ErNiSi2 (Cmcm): theory against experiment

Volume
- calculated, r2SCAN meta-GGA: 15.76 Å³/atom
- calculated, r2SCAN+rVV10: 15.63 Å³/atom
- measured: 15.99 Å³/atom (295 K, diffraction)